Calculated properties

1. KTl3UO5 (P2/m, monoclinic): GGA-PBEsol theoretical band gap 1.24 eV
2. RbSbF6 (R-3): HSE theoretical band gap 7.77 eV
3. CsSb4O6Cl (P6/mmm, hexagonal): HSE06+D3 theoretical band gap 3.93 eV
4. AsOCl (P21/c, monoclinic): HSE theoretical band gap 4.51 eV
5. PdS6Cl2 (P21/c, monoclinic): HSE theoretical band gap 2.93 eV
6. TiS2Cl2 (C2/m): HSE06+D3 theoretical band gap 1.90 eV
7. YbNi2B2C (I4/mmm, tetragonal): r²SCAN theoretical band gap 0.00 eV [experiment: band gap = 0 eV (a metal, no gap)]
8. CsTaV2O8 (P21/m, monoclinic): HSE theoretical band gap 4.22 eV
9. Fe2CoNi (P4/mmm): r²SCAN theoretical band gap 0.00 eV
10. LaPd (I41/amd, tetragonal): GGA-PBE theoretical band gap 0.00 eV
11. Cs2SnO2 (P-1, triclinic): HSE theoretical band gap 2.64 eV
12. Pb2(HF2)(PF6)F2 (P-1, triclinic): r2SCAN+rVV10 theoretical band gap 6.05 eV
13. LiH (Fm-3m), start: r²SCAN: GW (G0W0 from r2SCAN) theoretical band gap 5.46 eV
14. BaRu4B4 (P42/n, tetragonal): r²SCAN theoretical band gap 0.00 eV
15. SrSeF (Cmce, orthorhombic): HSE theoretical band gap 1.52 eV
16. TlEr3(C2O4)2(HPO3)4·8H2O (P1, triclinic): HSE (remark: 4f levels left out) theoretical band gap 4.37 eV
17. PbGeTeO6 (P312, trigonal): HSE theoretical band gap 3.46 eV
18. SrYScO4 (P4122, tetragonal): DD-r2SCANH with spin-orbit coupling theoretical band gap 6.61 eV
19. LaCuSe2 (P21/c, monoclinic): r²SCAN theoretical band gap 1.20 eV
20. TlCaI3 (Cmcm, orthorhombic): HSE theoretical band gap 4.09 eV
21. LaThNi4 (Cmmm, orthorhombic): r²SCAN theoretical band gap 0.00 eV
22. Ac2BiI2 (R-3m): vdW-DF3-opt2 theoretical band gap 0.00 eV
23. BaSnS3 (Pnma, orthorhombic): HSE theoretical band gap 1.69 eV
24. cubic antiperovskite La3AlN: r²SCAN theoretical band gap 0.00 eV
25. YInSe2 (R-3m, rhombohedral): HSE theoretical band gap 1.17 eV
26. Ta3O4F7 (C2/m): HSE theoretical band gap 5.88 eV
27. Rh3Te (I4/mmm, tetragonal): r²SCAN theoretical band gap 0.00 eV
28. WOSe2 (P4/nbm, tetragonal): HSE theoretical band gap 0.97 eV
29. InGeBO5 (C2/c): HSE theoretical band gap 4.55 eV
30. kieserite-type MgSeO4·H2O: GGA-PBEsol theoretical band gap 3.68 eV
31. AlSbO4 (Cmmm, orthorhombic): HSE theoretical band gap 3.82 eV
32. RbOH (Cmc21): HSE theoretical band gap 5.44 eV